Computed values

Within revPBE+D3, ZrSiS (P4/nmm) is found to have a volume of 16.2 Å³ per atom. As measured, it has a volume of 16.86 Å³/atom (diffraction).
A15 Nb₃Pb was studied in B3LYP, where its volume equals 19.6 Å³ per atom. In experiments on Nb3Pb (Pm-3n), the volume is 18.30 Å³/atom (diffraction).
Within revPBE+D3, AuCu3-type LuPt₃ is found to have a volume of 16.2 Å³ per atom. Experiment gives LuPt3 (Pm-3m) a volume of 16.33 Å³/atom (diffraction).
Within r2SCAN+D4, CsTmZnTe₃ (Cmcm) is found to have a volume of 35.5 Å³ per atom. Experimentally, CsTmZnTe3 (Cmcm) has a volume of 34.86 Å³/atom (153 K, diffraction).
CsGeI3 (R3m) was studied in GGA-PBE, where its volume equals 45.9 Å³ per atom. Experimentally, it has a volume of 42.79 Å³/atom (293 K, diffraction).
B11 TiAg (P4/nmm) was studied in AM05, where its volume equals 16.6 Å³ per atom. In the lab, TiAg (P4/mmm) shows a volume of 17.17 Å³/atom (diffraction).
Within revPBE+D3, CsCl-type TmCd (Pm3̄m) is found to have a volume of 24.0 Å³ per atom. In the lab, it shows a volume of 24.21 Å³/atom (diffraction).
cubic BaTiO₃ (Pm3̄m) was studied in PBE0, where its volume equals 12.6 Å³ per atom. In experiments on BaTiO3 (Pm-3m), the volume is 12.86 Å³/atom (diffraction).
Within HSEsol, C15 TmPt₂ is found to have a volume of 17.7 Å³ per atom. As measured, TmPt2 (Fd-3m) has a volume of 17.97 Å³/atom (diffraction).
Pb₂NbO₂(SeO₃)₂Cl (P2₁) was studied in revPBE (remark: it relaxed far from the starting structure), where its volume equals 19.1 Å³ per atom. Experimentally, Pb2NbO2(SeO3)2Cl (P21) has a volume of 16.40 Å³/atom (293 K, diffraction).
LuN (Fm-3m) was studied in r2SCAN0, where its volume equals 13.4 Å³ per atom. As measured, it has a volume of 13.53 Å³/atom (diffraction).
Within vdW-DF-cx, C15 ZrZn2 (Fd-3m) is found to have a volume of 16.2 Å³ per atom. Measurements on ZrZn2 (Fd-3m) find a volume of 16.86 Å³/atom (diffraction).
orthorhombic HoCoO₃ was studied in r2SCAN0, where its volume equals 9.9 Å³ per atom. As measured, it has a volume of 10.27 Å³/atom (diffraction).
demicheleite-(Cl) (BiSCl) was studied in HSEsol, where its volume equals 25.8 Å³ per atom. Experimentally, it has a volume of 25.79 Å³/atom (diffraction).
Within PBE0, ZrSe₃ (P2₁/m) is found to have a volume of 25.8 Å³ per atom. Experimentally, it has a volume of 23.74 Å³/atom (diffraction).
Within optB86b-vdW, AlB2-type NbB₂ is found to have a volume of 9.2 Å³ per atom.